HSE06@PBE predicts that a free-standing 2D crystal of 2H-molybdenum(IV) telluride (2-layer slab) has a calculated band-gap energy of 1.42 eV. As measured, MoTe2 (P63/mmc) has an optical gap of 1.1 eV (nanostructure, 1 layer, absorption spectrum).
DFT-PBE gives a (001) film of TiO2 (about 9 Å thick) a calculated band-gap energy of 2.53 eV.
PBE0@PBE predicts that a ditantalum pentoxide(010) slab (space group Cmmm) (film thickness 19.7 Å) has a calculated band-gap energy of 3.46 eV. In the lab, bulk Ta2O5 (phase not stated) shows a band gap of 3.9 eV.
DFT-PBEsol predicts that a SrCd2PSb(11-20) slab (space group P3m1) (film thickness 6.8 Å) has a calculated band-gap energy of 0.44 eV.